Within r2SCAN meta-GGA, Zr2O in Imma is found to have a net magnetic moment of 0.00 μB per atom.

Within r2SCAN meta-GGA, Li4Ag3Se in Cmcm (spin-orbit: if heavy) is found to have a resistivity at 300 K of a square wire 8 nm wide in r2SCAN, with any correction for spin-orbit coupling of 17.7 μΩ cm.

Within r2SCAN meta-GGA, Zn₉Pd₈ in Immm is found to have a formation energy of -0.56 eV per atom.

MoWSi in P6̄2m was studied in r2SCAN meta-GGA, where its density equals 11.68 g/cm³, its energy above competing phases equals 143 meV/atom, its cohesive energy equals 6.23 eV/atom and its states at Fermi level equals 0.39 per eV per atom.

Within r2SCAN+rVV10, Rh₃Ru₃Sc₄LiSb₄ in P4̄3m (remark: the magnetic order is undecided) is found to have a net magnetic moment of 0.06 μB per atom.

Within HSE06 hybrid DFT, BeS₃ in I4̄3m is found to have a computed least direct gap of 2.54 eV, a density of 2.13 g/cm³ and an energy above competing phases of 149 meV/atom.

Within Boltzmann equation in r2SCAN, Ru₄MoNb₃Li₃Ge₄ in R3m (temperature: 300) (remark: without scattering by electrons) is found to have a mean lattice thermal conductivity in r2SCAN at 300 K of 18.0 W/(m K), a lattice thermal conductivity in its worst direction at 300 K by the Boltzmann equation in r2SCAN of 17.67 W/(m K) and a ratio of the best direction's lattice thermal conductivity to the worst's at 300 K by the Boltzmann equation in r2SCAN of 1.06.

Al₁₆Ba₈O₃₁ in P312 (element: O) was studied in HSE06, with a core hole and no reference, where its mean O 1s binding energy with a core hole in HSE06 equals 529.30 eV.

SnIrP in Pmn2₁ was studied in HSE06 hybrid DFT, where its volume equals 17.8 Å³ per atom.

Within DFT (PBEsol), Cu3AgP8 in P21 is found to have a volume of 16.2 Å³ per atom.

inverse spinel Mg2SnO4 in Imma (bands: r2scan, direction: fastest, kelvin: 300, field: 100, length: 50) was studied in Monte Carlo on r2SCAN's valleys, where its maximum drift velocity of electrons equals 2.43 10⁷ cm/s, its field at which electrons reach 90% of their maximum velocity equals 450 kV/cm, its field at the electrons' peak velocity equals 620 kV/cm, its fall of the electrons' velocity between the field of its maximum and twice that field equals 26 %, its drift velocity of electrons at 100 kV/cm equals 1.19 10⁷ cm/s and its mean energy of electrons at 100 kV/cm equals 0.055 eV.

Within HSE06 hybrid DFT, In₂MgGeAsP₃ in Cm is found to have a net magnetic moment of 0.00 μB per atom.

SnSr₃I₂ in C2/c was studied in HSE06 hybrid DFT, where its computed least direct gap equals 0.78 eV.

KAu3SnSi2Te6 in P312 was studied in G0W0 with spin-orbit coupling, where its computed band gap equals 1.26 eV.

A (101̄3) slab of IrAlO₃ in P6₃/mmc was studied in r2SCAN meta-GGA, where its surface energy equals 2.41 J/m².

Co7ZnB4 in Amm2 was studied in r2SCAN meta-GGA, where its bulk modulus equals 246 GPa.

RbHg2GaO4 in P42/n was studied in r2SCANh, of the electrons alone, at long wavelengths, where its birefringence equals 0.289 and its refractive index equals 1.711.

Within r2SCAN meta-GGA, V₂Ag₂Te₃ in P6₃/mmc is found to have a volume of 23.6 Å³ per atom.

NbGe2 in I4/mmm (no spin) was studied in r2SCAN meta-GGA, where its density equals 8.10 g/cm³, its cohesive energy equals 4.96 eV/atom and its states at Fermi level equals 0.288 per eV per atom. Experimentally, NbGe2 (CrSi2 type, P6222) has a density of 8.2 g/cm³ (x-ray density).

Within HSE06 hybrid DFT, scheelite-type SrMoO4 in I41/a is found to have a volume of 14.8 Å³ per atom. As measured, it has a volume of 14.59 Å³/atom (diffraction).

The (012) surface of TaNiOs in Pnma (no spin) was studied in r2SCAN meta-GGA, where its surface energy equals 2.92 J/m².

Within r2SCAN meta-GGA, Co₂₀CrHf₂B₆ in Fm3̄m is found to have a density of 9.35 g/cm³, a cohesive energy of 5.31 eV/atom and a states at Fermi level of 0.70 per eV per atom.

Nb₂Au₃Cu₃Se₈ in R3m (temperature: 600, bands: hse06, carriers: holes, doping: 19) was studied in AMSET without the carriers' screening of phonons (r2SCAN's bands fitted to HSE06's, with spin-orbit coupling), where its mobility of holes at 600 K by AMSET equals 47 cm²/(V s), its mobility of holes at 600 K by AMSET along the second-best axis equals 51 cm²/(V s), its share of polar phonons in the pure crystal's scattering of holes at 600 K equals 89 %, its rate at which polar phonons scatter holes in the pure crystal at 600 K equals 40.9 per ps, its mobility with 10¹⁹ holes per cm³ at 600 K by AMSET equals 28 cm²/(V s) and its conductivity with 10¹⁹ holes per cm³ at 600 K by AMSET equals 45 S/cm.

Hf₆Se₂S in P3̄m1 was studied in r2SCAN meta-GGA, where its net magnetic moment equals 0.00 μB per atom.

Within an optimally tuned hybrid with spin-orbit coupling, Pd₂I₃Br in P2₁ is found to have a computed band gap of 2.22 eV.

WVO₅ in P1̄ was studied in HSE06, on the structure from r2SCAN+U, where its electronic permittivity equals 5.47.

Within at 0 K, the Pockels tensor, Sb₈Se₉S₃ in P1̄ is found to have a largest clamped Pockels coefficient r of 0.00 pm/V, a clamped n³r over the permittivity along the field in the best direction of 0.00 pm/V and a largest clamped n³r of 0.00 pm/V.

Mg₂Si₂As₃P in C2 was studied in r2SCAN meta-GGA, where its electronic permittivity equals 8.46, its lowest optical vibration at Γ equals 93 cm⁻¹, its highest vibration at Γ, with the longitudinal shift equals 475 cm⁻¹ and its mean frequency of the polar vibrations equals 327 cm⁻¹.

Within r2SCAN meta-GGA, TmHO in Pnma (remark: 4f moments left out) is found to have a net magnetic moment of 0.00 μB per atom.

Cu2O in Pn-3m was studied in r2SCAN meta-GGA, where its density equals 6.21 g/cm³, its energy above competing phases equals 27 meV/atom and its cohesive energy equals 4.03 eV/atom. Measurements on it find a density of 6.14 g/cm³ (cuprite, from specific gravity) and a cohesive energy of 1094.4 kJ/mol, or 3.7809 eV per atom (standard enthalpy of atomisation at 298 K).

The (110) surface of TiIr2Zn in Fm-3m was studied in r2SCAN meta-GGA, where its surface energy equals 2.48 J/m².

Within r2SCAN meta-GGA, a (001) slab of Sc₃SiSe₂ in Immm is found to have a work function of 3.39 eV.